Compound; Symmetry; System; experiment; Method; Remark; Result
Ca4AsSbO; I4mm; -; -; r²SCAN+D3(BJ); -; volume per atom 23.8 Å3/atom
GaAl3N3As; P3m1; -; -; N12; -; lowest zone-center optical phonon frequency (negative if imaginary) 54.70 1/cm
potassium rubidium aluminum selenide KRbAl2Se4; Pm; lattice fixed to that of KRbAl2S4; -; r²SCAN; -; static relative permittivity 7.0
SrHfO3; Cmcm; +3% biaxial strain in the (010) plane; unstrained SrHfO3 (cubic perovskite, Pm-3m): band gap = 6.1 eV; HSE; -; calculated bandgap energy 5.29 eV
CuAgCdGeS2Te2; P1; -; -; r²SCAN+D3(BJ); doubtful: it includes the strain energy of another functional's geometry; ΔH_f -0.33 eV per atom
tetragonal WO3; P4/ncc; biaxial ε_∥ = +1%, (001) plane; unstrained WO3 (P4/ncc): volume = 13.74 Å³/atom (diffraction); HISS; doubtful; volume per atom 13.7 Å3/atom
Sc2O2S; P-3m1; -; -; PBEsol on HSE06 bands+SOC; -; "spherically averaged electron mobility μ_n (300 K) 60.86 cm²/(V s); μ_n (⊥ c, T = 300 K) 67.07 cm²/(V s); electron mobility μ_e in the c direction at 300 K 48.42 cm²/(V s); electron mobility μ_n (avg. in strained plane, T = 300 K) 67.07 cm²/(V s); electron drift mobility at 300 K, perpendicular to the strain plane 48.42 cm²/(V s); direction-averaged hole drift mobility at 300 K 26.00 cm²/(V s)"
BiSbGeO5; Cm; +2.4% [001] uniaxial strain; -; r²SCAN; -; "first-shell Ge bond distance (max.) 1.797 Å; mean lateral strain ε_lat -0.380 %"
2H-TaS2; -; +1.5% [11-20] uniaxial strain; unstrained TaS2 (2H, P63/mmc): highest zone-centre phonon = 404 cm⁻¹ (single crystal, 300 K, Raman spectroscopy); rVV10; without LO-TO splitting; highest phonon wavenumber at q = 0 (without LO–TO splitting) 383 1/cm
barium indium oxide Ba2In2O5; P4/mmm; -; -; GGA-PBEsol; -; lowest zone-center optical phonon frequency (negative if imaginary) 44.16 1/cm
Ba2Ca2ZnCdS6; Amm2; -; -; DD-r²SCANH+SOC; -; calculated bandgap energy 3.85 eV
half-Heusler ZrRhSb; -; biaxial ε_∥ = +0.5%, (110) plane; -; r²SCAN; -; "elastic strain energy 0.776 meV/atom; mean in-plane stress (negative in compression) 1.259 GPa"
Lu-Pd-Cu-Sn compound LuPdCuSn; F-43m; -; -; HSE; -; bulk modulus K 109 GPa
Ag2HgGeS3Te; Cm; -; -; r²SCAN; -; "minimum first-shell distance around Hg 2.619 Å; first-shell Hg bond distance (max.) 2.750 Å"
iron platinum boride FePt3B2; Fmm2; -; -; optB88-vdW; doubtful: it includes the strain energy of another functional's geometry; ΔH_f 0.02 eV per atom
BSiPN4; R3; -; -; PET-MAD-S 1.6+D3(BJ) (machine-learned potential); -; volume per atom 11.7 Å3/atom